With PBE+D3, we obtain for a neutral Ga vacancy (site 2 of 2) in GaSe (P-6m2) (under -0.75% of biaxial strain in the (0001) plane, 32-atom cell) (remark: doubtful) a total spin moment ms of the cell of 0.358 μB and a maximum site-projected spin moment of 0.052 μB.

Calculations on orthorhombic tridymite (silica) (#20) with PBEsol yield a V/N of 15.3 Å3/atom. In experiments on it, the volume is 15.08 Å³/atom (diffraction).